crystal  symmetry  system  functional  remark  result  expt.
BaSrTiSnO₆  F4̄3m  constrained to the BaSrZrSnO₆ lattice  RPBE  -  computed minimum direct band gap 2.565 eV  -
barium strontium titanium oxide Ba₂SrTi₃O₉  P3̄m1  -  HSE06  -  computed minimum direct band gap 3.410 eV  -
Mg₂SbI  R3m  -  PBE+D3(BJ)  -  heat of formation -0.5 eV/atom  -
InGaO₃ II  -  uniaxial [0001] strain of +1.5%  r2SCAN+rVV10  -  computed energy band gap 2.1 eV  unstrained InGaO3 (β-Ga2O3 type, C2/m): band gap 3.3 eV (approximate)
zirconium titanium nitride Zr₅TiN₆  C2/m  -  PET-OMat-S (machine-learned potential)  -  V/N 12 A^3/atom  -
Ag₆CTe  P6̄m2  -  LDA  -  V/N 18 A^3/atom  -
hcp aluminum  P6₃/mmc  -  LDA  -  V/N 16 A^3/atom  Al (Fm-3m): volume 16.60 Å³/atom (diffraction)
potassium tungsten silver fluoride K₂WAgF₆  Fm3̄m  -  PBEsol  -  crystal density 4.623 g/cm^3; average distance from each atom to its closest neighbor 2.285 Å; cell parameter a 8.859 Å; F-site bond length averaged over the 2 nearest neighbours 2.215 Å  -
B₂NP  R3m  (0001) in-plane biaxial strain of -2.4%  LDA  -  ΔE vs. the undeformed cell 17.35 meV per atom; mean in-plane stress (negative in compression) -13.60 GPa  -
W2MoO9  Cmmm  -  r2SCAN  -  computed minimum direct band gap 0.813 eV  -
Au-Pb-Bi compound Au₄PbBi  F4̄3m  biaxially strained by +1.6% in the (001) plane, cell otherwise fixed  MACE-MPA-0 (machine-learned potential)  -  ΔE vs. the undeformed cell 5.762 meV per atom; mean in-plane stress (negative in compression) 2.483 GPa  -
ZrFeBC  P4mm  -  MACE-MPA-0 (machine-learned potential)  -  wavenumber of the lowest-lying optical phonon at the Brillouin zone centre (negative if imaginary) 75.43 cm^-1  -
Nb-W-Mo compound NbWMo₅  Fmm2  -  PET-OMAD-S (machine-learned potential)  -  G_H 89.17 GPa; E_VRH 238.7 GPa; ν_H 0.339; longitudinal sound velocity v_l (polycrystalline) 5.649 km/s; polycrystalline shear wave velocity 2.790 km/s; Debye temperature Θ_D from the average sound velocity 372.6 K  -
CoPtCu  P3m1  -  EAM (force field)  -  wavenumber of the lowest-lying optical phonon at the Brillouin zone centre (negative if imaginary) 75.39 cm^-1  -
IGZO (InGaZnO₄)  R3m  (0001) in-plane biaxial strain of +1.6%  HSEsol  -  computed minimum direct band gap 2.660 eV  unstrained InGaZnO4 (R-3m): band gap 3.5 eV (single crystal)
TiAl  Pm-3m  on the lattice of ScAl  PBEsol  without LO-TO splitting  highest Γ-point phonon frequency 236 cm^-1  -
Pd-Au-In-Sn compound Pd₂Au₂In₃Sn  Amm2  +2.4% [001] uniaxial strain, lateral dimensions fixed  LDA  -  average distance from each atom to its closest neighbor 2.782 Å; shortest In–neighbor distance in the first coordination shell 2.758 Å; maximum first-shell In–neighbour separation r_max 3.107 Å  -
ε-Ag₃Sn  -  uniaxial [100] strain of +0.75%  PET-OMat-S (machine-learned potential)  -  ΔE vs. the undeformed cell 0.175 meV per atom; uniaxial stress (tension positive) 0.364 GPa  -
ordered In₀.₇₅Ga₀.₂₅P  Cm  -  PBE  -  V/N 25 A^3/atom  -
silicon-I  -  -  r2SCAN  -  V/N 20 A^3/atom  volume 20.02 Å³/atom (298 K, diffraction)
Ba₃B₆Ge₂O₁₆  P1̄  (001) in-plane biaxial strain of +1%  PBEsol  -  ΔE vs. the undeformed cell 1.067 meV per atom; mean in-plane stress (negative in compression) 1.522 GPa  -
SnZn₄SeTe₄  Cm  -  PET-OMAD-S (machine-learned potential)  -  heat of formation -0.3 eV/atom  -
Au-Ni-Sn compound Au₂NiSn  F4̄3m  -  MACE-MPA-0 (machine-learned potential)  -  single-crystal elastic constant C11 114.0 GPa; single-crystal elastic constant C12 126.0 GPa; single-crystal elastic constant C44 21.25 GPa  -
ordered In₁.₅Al₀.₅BN₃  Cm  -  r2SCAN  -  crystal density 5.922 g/cm^3; average distance from each atom to its closest neighbor 1.740 Å; cell parameter a 12.05 Å; b-axis lattice constant 3.165 Å; cell parameter along the c axis 7.236 Å; conventional unit cell angle β 104.3 degrees  -
ordered AsSeBr₀.₂₅Cl₀.₂₅I₀.₅  -  atomically thin sheet, uniaxially strained by +2.25% along a shortest lattice vector  TPSS  -  ionisation energy 5.4 eV  -
AlBAs2  C2/m  on the lattice of AlBSb2  rev-vdW-DF2  -  average distance from each atom to its closest neighbor 2.173 Å; average distance from the As site to its first coordination shell 2.157 Å  -
gallium aluminum arsenide Ga₅AlAs₆  Cm  -  PET-OMAD-S (machine-learned potential)  -  V/N 23 A^3/atom  -
strontium aluminum zirconium oxide SrAl₂ZrO₆  R32  -  PBE0@PBE  -  computed energy band gap 6.1 eV  -
lithium niobium sulfide LiNbS₂  P6̄m2  (0001) in-plane biaxial strain of -1%  PBEsol  -  V/N 15 A^3/atom  unstrained LiNbS2 (P63/mmc): volume 15.49 Å³/atom (diffraction)
barium holmium iron oxide BaHoFe₂O₅  Pmma  -  PBE+U  -  V/N 13 A^3/atom  volume 12.94 Å³/atom (diffraction)
CuC5N3H4S  P21  +1% biaxial strain in the (001) plane  PBE+D3(BJ)  -  cell parameter a 3.773 Å; b-axis lattice constant 10.66 Å; cell parameter along the c axis 8.095 Å; crystal density 2.083 g/cm^3; average distance from each atom to its closest neighbor 1.235 Å; shortest Cu–neighbor distance in the first coordination shell 1.887 Å  -
CoNiGeSi  Pmm2  (010) in-plane biaxial strain of +2.4%  PET-OMat-S (machine-learned potential)  doubtful: it relaxed to a cell whose proportions differ from the given one's by over 8%  V/N 12 A^3/atom  -